hexagonal HfMoN2 (P-6m2), at a pressure of 8 GPa by r2SCAN => theoretical energy band gap 0.0 eV
ZnSnO3 (R-3c) by HSE06 => theoretical energy band gap 3.1 eV; vs lab value: ZnSnO3 (R-3): band gap 3.7 eV (powder, optical absorption)